DFT results

GGA-PBE gives MgAuP [P-62m] a V/N of 17.7 A^3/atom.
DFT-LDA predicts that GeSiCSn [P3m1] (at 3 gigapascals) has a near-Fermi-level density of states (DOS, window half-width ≈ 0.2 eV) of 0.180 states/eV per atom.
r2SCAN+SOC gives Sc$_{2}$CuGa$_{8}$ [P4/mmm] a near-Fermi-level density of states (DOS, window half-width ≈ 0.4 eV) of 0.354 states/eV per atom.
rSCAN gives TiTaSiGe [Pmmm] a near-Fermi-level density of states (DOS, window half-width ≈ 0.2 eV) of 0.435 states/eV per atom.
GGA-PBEsol predicts that AuAl [Fd-3m] (constrained to the LiAl lattice) has a lowest zone-center optical phonon frequency (negative if imaginary) of 104.0 1/cm.
GGA-PBEsol gives Co3Pd [P-3m1] a near-Fermi-level density of states (DOS, window half-width ≈ 0.4 eV) of 1.052 states/eV per atom, a spin polarisation in the vicinity of the Fermi level of -58.33 % and a largest single-site spin moment (m$_{max}$) of 1.920 Bohr magnetons.
RPBE gives copper [Fm-3m] a V/N of 12.4 A^3/atom. Experimentally, it has a volume of 11.83 Å³/atom (diffraction).
GGA-PBEsol gives magnesium metasilicate [C2/m] a conduction-band effective mass of 0.42 m₀.
PET-OMat-S (machine-learned potential) predicts that cesium arsenide [Fm-3m] has a V/N of 45.7 A^3/atom. As measured, Cs3As (P63cm) has a volume of 46.77 Å³/atom (293 K, diffraction).
GGA-PBE gives Rb2ScAgCl6 [P4/mmm] a hole effective mass m$_{h}$* harmonically averaged over directions of 0.804 m₀.
MACE-MPA-0 (machine-learned potential) gives TaHfN [P4/nmm] a VRH shear modulus G of 62.19 GPa, an aggregate Young's modulus Y (VRH) of 168.6 GPa, an elastic constant C$_{11}$ of 294.6 GPa, an elastic constant C$_{12}$ of 178.8 GPa, an elastic constant C$_{13}$ of 148.2 GPa and an elastic constant C$_{33}$ of 237.2 GPa.
optB86b-vdW gives NaSb$_{2}$NbO$_{6}$ [P4mm] (at 1 gigapascals) a conduction-band effective mass of 0.57 m₀.